Calculated properties

Zr₂CN in P4/mmm; MACE-MPA-0 (machine-learned potential); Voigt–Reuss–Hill shear modulus 179.7 GPa; modulus of elasticity (Hill average) 437.0 GPa; enthalpy of mixing ΔH_mix from the Fm3̄m end members ZrN and ZrC -62.77 meV/atom
Al3Ni in Pm-3m; MACE-MPA-0 (machine-learned potential); Voigt–Reuss–Hill shear modulus 33.66 GPa; modulus of elasticity (Hill average) 92.14 GPa; ΔE_mix vs. Fm3̄m Ni and Fm3̄m Al -221.8 meV/atom; VRH Poisson's ratio 0.369; longitudinal wave velocity of the polycrystalline aggregate 6.202 km/s; transverse sound velocity v_t of the polycrystalline aggregate 2.829 km/s [experiment: Al3Ni (Pnma): Young's modulus = 138 GPa (single crystal, whisker, along its axis, median)]
ordered In₀.₂Ga₀.₆Al₀.₂P₀.₈As₀.₂ in Cm; GFN1-xTB (tight binding); Voigt–Reuss–Hill shear modulus 35.28 GPa; modulus of elasticity (Hill average) 90.48 GPa; maximum phonon frequency at Γ (simulation cell) 406.3 cm-1; VRH Poisson's ratio 0.282; theoretical Vickers hardness (H_v, empirical model) 5.327 GPa; longitudinal wave velocity of the polycrystalline aggregate 5.393 km/s
fcc actinium; PET-OMat-S (machine-learned potential); Voigt–Reuss–Hill shear modulus 6.08 GPa; modulus of elasticity (Hill average) 16.64 GPa; second-order elastic constant C11 22.43 GPa; second-order elastic constant C12 20.47 GPa; second-order elastic constant C44 15.87 GPa; VRH Poisson's ratio 0.369
ordered Bi₄Te₂.₅Se₀.₅ in P2/m; PET-OMAD-S+D3(BJ) (machine-learned potential); Voigt–Reuss–Hill shear modulus 16.56 GPa; modulus of elasticity (Hill average) 44.40 GPa; maximum phonon frequency at Γ (simulation cell) 138.8 cm-1; VRH Poisson's ratio 0.341; longitudinal wave velocity of the polycrystalline aggregate 2.744 km/s; transverse sound velocity v_t of the polycrystalline aggregate 1.349 km/s
SnGe₂Si₂₁ in Cmm2; PET-MAD-S 1.6 (machine-learned potential); Voigt–Reuss–Hill shear modulus 41.91 GPa; modulus of elasticity (Hill average) 106.5 GPa; maximum phonon frequency at Γ (simulation cell) 506.6 cm-1; enthalpy of mixing ΔH_mix from the Cmm2 end members GeSi₇ and SnSi₇ 2.956 meV/atom; VRH Poisson's ratio 0.270; theoretical Vickers hardness (H_v, empirical model) 6.329 GPa
gamma′-Ni₃Ti; GGA-PBE; Voigt–Reuss–Hill shear modulus 93.06 GPa; modulus of elasticity (Hill average) 240.0 GPa; maximum phonon frequency at Γ (simulation cell) 264.8 cm-1; orientationally averaged unscreened plasma frequency 2.495 eV; directionally averaged resistivity–mean free path product 32.55 10⁻¹⁶ Ω m²; ΔE_mix vs. Fm3̄m Ti and Fm3̄m Ni -485.4 meV/atom
ordered Ga₀.₅Al₀.₅P in P4̄m2; PET-OMat-S (machine-learned potential); Voigt–Reuss–Hill shear modulus 48.44 GPa; modulus of elasticity (Hill average) 120.4 GPa; second-order elastic constant C11 151.6 GPa; second-order elastic constant C12 27.48 GPa; second-order elastic constant C13 55.55 GPa; second-order elastic constant C33 123.0 GPa
LaLu in P6̄m2; PET-OMat-S (machine-learned potential); Voigt–Reuss–Hill shear modulus 19.51 GPa; modulus of elasticity (Hill average) 48.96 GPa; second-order elastic constant C11 58.32 GPa; second-order elastic constant C12 20.65 GPa; second-order elastic constant C13 19.33 GPa; second-order elastic constant C33 64.64 GPa
Sr4H4BrCl3 in I4mm; GGA-PBE; Voigt–Reuss–Hill shear modulus 20.66 GPa; modulus of elasticity (Hill average) 52.10 GPa; maximum phonon frequency at Γ (simulation cell) 940.6 cm-1; enthalpy of mixing ΔH_mix from the P4/nmm end members SrHBr and SrHCl 5.190 meV/atom; VRH Poisson's ratio 0.261; longitudinal wave velocity of the polycrystalline aggregate 4.189 km/s
NbZrHfTiO₈ in Pmmm; MACE-MPA-0 (machine-learned potential); Voigt–Reuss–Hill shear modulus 84.87 GPa; modulus of elasticity (Hill average) 223.7 GPa; maximum phonon frequency at Γ (simulation cell) 753.3 cm-1; VRH Poisson's ratio 0.318; longitudinal wave velocity of the polycrystalline aggregate 7.245 km/s; transverse sound velocity v_t of the polycrystalline aggregate 3.743 km/s
FePd2Ni4 in C2/m; PET-OMat-S (machine-learned potential); Voigt–Reuss–Hill shear modulus 76.50 GPa; modulus of elasticity (Hill average) 201.4 GPa; VRH Poisson's ratio 0.316; longitudinal wave velocity of the polycrystalline aggregate 5.375 km/s; transverse sound velocity v_t of the polycrystalline aggregate 2.786 km/s; Debye temperature (elastic) 404.2 K
CuScTe₂ in P3m1; GGA-PBE; Voigt–Reuss–Hill shear modulus 23.16 GPa; modulus of elasticity (Hill average) 60.91 GPa; second-order elastic constant C11 91.02 GPa; second-order elastic constant C12 40.77 GPa; second-order elastic constant C13 36.97 GPa
ordered In₀.₆Ga₀.₄As in Imm2; GGA-PBEsol (remark: doubtful); Voigt–Reuss–Hill shear modulus 31.49 GPa; modulus of elasticity (Hill average) 80.43 GPa; VRH Poisson's ratio 0.277; theoretical Vickers hardness (H_v, empirical model) 4.755 GPa; longitudinal wave velocity of the polycrystalline aggregate 4.305 km/s; transverse sound velocity v_t of the polycrystalline aggregate 2.390 km/s
MoSeTe in P6₃mc; rev-vdW-DF2; Voigt–Reuss–Hill shear modulus 33.68 GPa; modulus of elasticity (Hill average) 81.18 GPa; second-order elastic constant C11 149.8 GPa; second-order elastic constant C12 35.31 GPa; second-order elastic constant C13 12.90 GPa
CoFeN in Pmn2₁; PET-OMat-S (machine-learned potential); Voigt–Reuss–Hill shear modulus 101.9 GPa; modulus of elasticity (Hill average) 265.5 GPa
Ti₅C₂N₃ in C2/m; PET-MAD-S 1.6 (machine-learned potential); Voigt–Reuss–Hill shear modulus 171.1 GPa; modulus of elasticity (Hill average) 420.4 GPa [experiment: TiC0.40N0.60 (alloy, Fm-3m): shear modulus = 199 GPa (296 K, surface Brillouin scattering); TiC0.40N0.60 (rocksalt (B1), Fm-3m): Young's modulus = 473 GPa (ceramic, 296 K, surface Brillouin scattering)]
ordered Zn₀.₇₅Cd₀.₂₅S₀.₇₅Se₀.₂₅ in Amm2; Stillinger-Weber (force field); Voigt–Reuss–Hill shear modulus 36.43 GPa; modulus of elasticity (Hill average) 94.96 GPa; maximum phonon frequency at Γ (simulation cell) 449.1 cm-1; enthalpy of mixing ΔH_mix from the Amm2 end members Zn₄S₃Se and Cd₄S₃Se 20.29 meV/atom; VRH Poisson's ratio 0.303; longitudinal wave velocity of the polycrystalline aggregate 5.294 km/s
Ta₂ScYO₈ in P2; GGA-PBEsol; Voigt–Reuss–Hill shear modulus 49.74 GPa; modulus of elasticity (Hill average) 132.7 GPa; VRH Poisson's ratio 0.334; longitudinal wave velocity of the polycrystalline aggregate 5.279 km/s; transverse sound velocity v_t of the polycrystalline aggregate 2.638 km/s; Debye temperature (elastic) 384.0 K
NiCoFe in C2/m; MEAM (force field); Voigt–Reuss–Hill shear modulus 77.33 GPa; modulus of elasticity (Hill average) 205.5 GPa; VRH Poisson's ratio 0.329; longitudinal wave velocity of the polycrystalline aggregate 5.975 km/s; transverse sound velocity v_t of the polycrystalline aggregate 3.019 km/s; Debye temperature (elastic) 448.8 K [experiment: NiCoFe (alloy, Fm-3m): shear modulus = 65 GPa (isotropic average from single-crystal sound velocities), Young's modulus = 174 GPa (isotropic average from single-crystal sound velocities), Poisson's ratio = 0.34 (isotropic average from single-crystal sound velocities)]
ordered Sn₀.₅Si₀.₂₅Ge₀.₂₅Se₂ in P1̄; MACE-MPA-0 (machine-learned potential); Voigt–Reuss–Hill shear modulus 15.96 GPa; modulus of elasticity (Hill average) 42.52 GPa; maximum phonon frequency at Γ (simulation cell) 304.8 cm-1; VRH Poisson's ratio 0.332; longitudinal wave velocity of the polycrystalline aggregate 3.513 km/s; transverse sound velocity v_t of the polycrystalline aggregate 1.761 km/s
Ga4As3P in P-43m; MACE-MPA-0 (machine-learned potential); Voigt–Reuss–Hill shear modulus 38.43 GPa; modulus of elasticity (Hill average) 97.70 GPa; enthalpy of mixing ΔH_mix from the F4̄3m end members GaAs and GaP 2.561 meV/atom; VRH Poisson's ratio 0.271; theoretical Vickers hardness (H_v, empirical model) 5.804 GPa; longitudinal wave velocity of the polycrystalline aggregate 5.024 km/s
ordered BaHf₀.₅Zr₀.₅O₃ in P4/mmm; PET-MAD-S 1.6 (machine-learned potential); Voigt–Reuss–Hill shear modulus 102.9 GPa; modulus of elasticity (Hill average) 253.4 GPa; second-order elastic constant C11 289.2 GPa; second-order elastic constant C12 108.4 GPa; second-order elastic constant C13 74.04 GPa; second-order elastic constant C33 323.7 GPa
InGa2AsP2 in Cc; PET-OMat-S (machine-learned potential); Voigt–Reuss–Hill shear modulus 38.64 GPa; modulus of elasticity (Hill average) 96.35 GPa; maximum phonon frequency at Γ (simulation cell) 343.4 cm-1; enthalpy of mixing ΔH_mix from the Cc end members Ga₃AsP₂ and In₃AsP₂ 14.54 meV/atom; VRH Poisson's ratio 0.247; theoretical Vickers hardness (H_v, empirical model) 5.834 GPa
ordered Mg₀.₅Zn₀.₅Al₂O₄ in F4̄3m; rigid-ion Morse (force field); Voigt–Reuss–Hill shear modulus 83.64 GPa; modulus of elasticity (Hill average) 222.6 GPa; maximum phonon frequency at Γ (simulation cell) 951.4 cm-1; enthalpy of mixing ΔH_mix from the Fd3̄m end members MgAl₂O₄ and ZnAl₂O₄ 0.031 meV/atom; VRH Poisson's ratio 0.331; longitudinal wave velocity of the polycrystalline aggregate 8.946 km/s
CuLiCl₂ in P3m1; PET-OMAD-S (machine-learned potential); Voigt–Reuss–Hill shear modulus 7.51 GPa; modulus of elasticity (Hill average) 21.22 GPa; second-order elastic constant C11 54.97 GPa; second-order elastic constant C12 41.98 GPa; second-order elastic constant C13 28.51 GPa; second-order elastic constant C33 56.82 GPa
ordered Sc₀.₆Al₀.₄N in Immm; PET-OMat-S+D3(BJ) (machine-learned potential); Voigt–Reuss–Hill shear modulus 159.7 GPa; modulus of elasticity (Hill average) 387.4 GPa; VRH Poisson's ratio 0.212; longitudinal wave velocity of the polycrystalline aggregate 10.13 km/s; transverse sound velocity v_t of the polycrystalline aggregate 6.120 km/s; Debye temperature (elastic) 932.5 K
K₅CsCl₆ in C2/m; PET-OMat-S (machine-learned potential); Voigt–Reuss–Hill shear modulus 8.14 GPa; modulus of elasticity (Hill average) 20.65 GPa; VRH Poisson's ratio 0.268
Ta3W2Cr3N4 in P4mm; PET-OMat-S (machine-learned potential); Voigt–Reuss–Hill shear modulus 152.6 GPa; modulus of elasticity (Hill average) 393.0 GPa; second-order elastic constant C11 520.0 GPa; second-order elastic constant C12 299.9 GPa; second-order elastic constant C13 162.7 GPa; second-order elastic constant C33 505.9 GPa
HfZr3C4 in Pm-3m; SevenNet-l3i5 (machine-learned potential); Voigt–Reuss–Hill shear modulus 155.5 GPa; modulus of elasticity (Hill average) 380.3 GPa; enthalpy of mixing ΔH_mix from the Fm3̄m end members HfC and ZrC 4.841 meV/atom
PdAuAl4 in R-3m; PET-OMAD-S (machine-learned potential); Voigt–Reuss–Hill shear modulus 37.66 GPa; modulus of elasticity (Hill average) 101.2 GPa; second-order elastic constant C11 164.6 GPa; second-order elastic constant C12 82.06 GPa; second-order elastic constant C13 77.27 GPa; second-order elastic constant C33 169.7 GPa
zinc-blende CdS in F-43m; LDA; Voigt–Reuss–Hill shear modulus 18.35 GPa; modulus of elasticity (Hill average) 50.51 GPa; second-order elastic constant C11 81.79 GPa; second-order elastic constant C12 61.51 GPa; second-order elastic constant C44 27.27 GPa; VRH Poisson's ratio 0.377 [experiment: CdS (P63mc): Young's modulus = 45 GPa, Poisson's ratio = 0.38; CdS (hexagonal, P63mc): shear modulus = 15 GPa (293 K, polycrystal average from single-crystal data)]